Computed values

| crystal | symmetry | case | theory | remark | highest zone-center phonon [cm-1] | experiment |
|---|---|---|---|---|---|---|
| alpha-CuInSe$_2$ | - | external pressure of 2 GPa | DFT (PBEsol) | without LO-TO splitting | 223 | CuInSe2 (I-42d) at ambient pressure: highest zone-centre phonon = 212 cm⁻¹ (unpolarised far-infrared reflectivity) |
| 3R-AgGaO$_2$ | - | +1% uniaxial deformation along [11$\bar{2}$0] | PET-OMAD-S (machine-learned potential) | without LO-TO splitting | 638 | unstrained AgGaO2 (3-layer polytype, R-3m): highest zone-centre phonon = 674 cm⁻¹ (powder, Raman) |
| Rb$_2$SCl$_6$ | Fm$\bar{3}$m, #225 | +1% uniaxial deformation along [111] | r2SCAN+D4 | without LO-TO splitting | 344 | - |
| RbAu$_3$S$_2$ | P$\bar{3}$m1, #164 | - | r2SCAN meta-GGA | without LO-TO splitting | 336 | - |
| HfGeO$_4$ | Cmmm, #65 | biaxially strained by +1% in the (001) plane | MACE-MPA-0 (machine-learned potential) | without LO-TO splitting | 745 | - |
| TiMo$_2$S$_5$Se | P3m1, #156 | - | r2SCAN+D3(BJ) | without LO-TO splitting | 459 | - |
| CsYS2 | R-3m | - | r2SCAN meta-GGA | without LO-TO splitting | 273 | - |
| Te$_4$AsP$_3$Se$_2$ | Cm, #8 | - | r2SCAN+D3(BJ) | without LO-TO splitting | 310 | - |